Computed values

At the r²SCAN+rVV10 level, rhombohedral K2SiTeO6 in R3 shows a magnetic moment of 0.00 μ_B/atom. At the r²SCAN+rVV10 level, LiGaSe2 in Pmc21 shows a magnetic moment of 0.00 μ_B/atom. At the r2SCAN meta-GGA level, tetragonal Ti2ReBe in P4/mmm shows a compression modulus of 163 GPa. According to r²SCAN+rVV10, a neutral Ag-site vacancy (V_{Ag}) in rhombohedral AgCrSe2 in R3m has a vacancy-induced Δμ_tot of 0.23 Bohr magnetons. According to r2SCAN meta-GGA, the tetragonal Sm5Pt2Bi (001) surface in I4/mcm has a surface energy of 0.72 J m-2. At the r²SCAN+rVV10 level, Cr2ZrTe4 in P-3m1 shows a formation energy from the elements of -0.60 eV/atom. At the HSE06 hybrid DFT level, keatite (SiO2) shows a calculated minimum direct band gap of 7.61 eV. Experiment gives SiO2 (P42/mnm) an optical gap of 8.75 eV (single crystal, 290 K, optical absorption threshold). According to r²SCAN, for its lowest face, trigonal Hf5Sn2B8 in P-3m1 has a surface energy of 0.43 J m-2 and a workfunction ϕ of 4.86 eV. According to r2SCAN meta-GGA, tetragonal EuCo2B2 in I4/mmm has a calculated density of 7.55 g/cc, a decomposition energy ΔEd (compound minus competing phases) of -41 meV per atom, a cohesive energy Ec of 5.17 eV/atom and a Fermi-level density of states of 0.41 per eV per atom. At the r²SCAN with spin-orbit coupling level, rhombohedral Fr2O in R-3m shows a VBM spin splitting (r2SCAN) of 0.000 meV, a linear spin-splitting coefficient at the valence band maximum (r2SCAN) of 0.00 eV Å, a Rashba character of the spin texture around the valence band maximum in r²SCAN of 0.00 %, a CBM spin splitting (r2SCAN) of 0.000 meV and a linear-in-k spin-splitting parameter of the conduction band edge from r²SCAN of 0.00 eV Å. According to r²SCAN+rVV10, CaC6 in R-3m has a compression modulus of 173 GPa. Experimentally, CaC6 (R-3m) has a bulk modulus of 119 GPa (rhombohedral, 300 K, synchrotron x-ray diffraction in diamond-anvil cell). According to r2SCAN meta-GGA, the tetragonal SrTaO3 (101) surface in I4/mcm has a surface energy of 1.27 J m-2. At the r2SCAN meta-GGA level, tetragonal Pb2ZnSi2O7 in P4_2/mnm shows a compression modulus of 90 GPa. According to DFT (PBEsol), tetragonal Ta4Rh9Pt7 in P4/mmm has a calculated density of 17.15 g/cc, a decomposition energy ΔEd (compound minus competing phases) of 23 meV per atom and a Fermi-level density of states of 0.88 per eV per atom. At the r²SCAN+rVV10 level, tetragonal CsIn2Al2Sb3Te2 in P-4m2 shows a mean atomic volume of 34.3 Å3/atom. According to r2SCAN meta-GGA, trigonal Th8Zn5Ga3Si10 in P3m1 has a calculated density of 8.15 g/cc, a decomposition energy ΔEd (compound minus competing phases) of 35 meV per atom, a cohesive energy Ec of 4.83 eV/atom and a Fermi-level density of states of 0.47 per eV per atom. At the r2SCAN meta-GGA level, tetragonal GdAsO4 in P4/nbm shows a shear modulus μ of 78 GPa and an E of 201 GPa. At the r2SCAN meta-GGA level, orthorhombic W2NiPt3 in Pma2 shows a calculated density of 19.29 g/cc, a decomposition energy ΔEd (compound minus competing phases) of 12 meV per atom, a cohesive energy Ec of 6.54 eV/atom and a Fermi-level density of states of 0.42 per eV per atom. At the HSE06 hybrid DFT level, Zn5SbO7F in Pmn21 shows a mean atomic volume of 11.4 Å3/atom. According to r²SCAN+rVV10, triclinic HgAl2TeSe3 in P1 has a compression modulus of 39 GPa. At the r²SCAN+rVV10 level, cubic Th3As4 in I-43d shows an average surface energy of the equilibrium crystal shape of 1.38 J m-2, an equilibrium crystal shape (ECS) flatness of 1, a Wulff shape elongation of 1, a sphericity of the equilibrium crystal shape of 0.98 and a formation energy ΔEf for a 5 nm crystallite of -1.303 eV/atom. According to r2SCAN meta-GGA, the monoclinic Sr2MgTaO5F (110) surface in Cm has a surface energy of 1.20 J m-2. At the r2SCAN meta-GGA level, hexagonal TiW4C5 in P6_3/mmc shows a shear modulus μ of 274 GPa and an E of 660 GPa. According to HSE06 hybrid DFT, trigonal Si2C2H in P3m1 has a calculated bandgap of 2.66 eV.